| crystal | symmetry | case | method | result | measured |
|---|---|---|---|---|---|
| Cu2Hg2Sc2TeS5 | P1, No. 1 | - | DFT-r2SCAN | effective mass of electrons 0.34 mₑ | - |
| cotunnite-type PbBr2 | Pnma, No. 62 | at 2 GPa | DD-r2SCANH | theoretical Eg^dir 4.596 eV | PbBr2 (Pnma) at ambient pressure: band gap 4.1 eV (8 K, two-photon excitation spectroscopy) |